DFT results

crystal; symmetry; system; functional; remark; result; experiment
AuInTe₂ (gold indium telluride); R3m; (112̄0) surface, 6.9 Å thin film; PBE; -; ionization potential (IP) 4.77 eV; -
YScInN3; P3m1; Pb substituting for In, 1 in 4; PBEsol; -; ΔE_sub 2.32 eV; -
C2Si3; Cm; -; AM05; -; N(E) within ~0.4 eV of EF 0.206 states/eV per atom; -
CdHg₂Zn₃Se₃Te₃; P31m; -; revPBE; -; heat of formation -0.41 eV atom⁻¹; -
Co₅Ge₂Si₃ (100) surface; C2/m; 17.9 Å thin film; PBEsol; -; net spin moment 0.10 μB/atom; -
C49 ZrSi₂ (001) surface; -; 5.5 Å thin film; PBEsol; doubtful; N(E) within ~0.2 eV of EF 0.480 states/eV per atom; -
La-Mg-In compound LaMg₂In₉; P3̄m1; -; PBE; -; V/N 26.4 Å3/atom; -
BaSrZrTiO₆; Pmmm; -; rigid-ion Morse (force field); -; V/N 13.5 Å3/atom; -
perovskite BaZrS3; Pnma; (100) surface, 14.2 Å film; HSE06@PBE; -; theoretical band gap 2.28 eV; bulk BaZrS3 (orthorhombic perovskite, Pnma): band gap = 1.96 eV (single crystal, 80 K, photoluminescence)
Al5Ga3P7Sb; Cm; -; PBE+D3(BJ); -; theoretical band gap 0.48 eV; -
WMoSeTe₃; P3m1; neutral W monovacancy, 24 atoms/cell; SCAN; doubtful; "net spin magnetization integrated over the cell 0.450 Bohr magnetons; max. atomic spin moment ms 0.089 Bohr magnetons"; -
HfSSe; P2/m; -; PBE0@PBE; -; theoretical smallest direct gap 2.166 eV; -
In₃GaSe₂S₂; P3m1; Ga-site Al, -3% (0001) epitaxial strain, dopant fraction 1/4; PBE+D3(BJ); -; "unit-cell parameter a 3.770 Å; c 16.61 Å; doped-site bond distance d_avg, averaged over the 4 nearest neighbours 2.491 Å; volumetric strain based on volume per atom 0.059 %"; -
Sn₂Si₃C₂Ge₃ (112̄0) surface; R3m; 7.5 Å thin film; r2SCAN; doubtful: the gap is so narrow that the bands may be crossed or inverted; theoretical smallest direct gap 0.191 eV; -
Ag-Cu-In compound AgCuIn₄; I422; (100) surface, 13.8 Å thin film; PBE; -; E_vac − EF 3.94 eV; -
InGa₂Al₂AsP₄; Cm; -; r2SCAN; doubtful: it includes the strain energy of another functional's geometry; InGa₂Al₂As₅–InGa₂Al₂P₅ mixing energy (Cm endmembers as reference) 4.245 meV atom⁻¹; -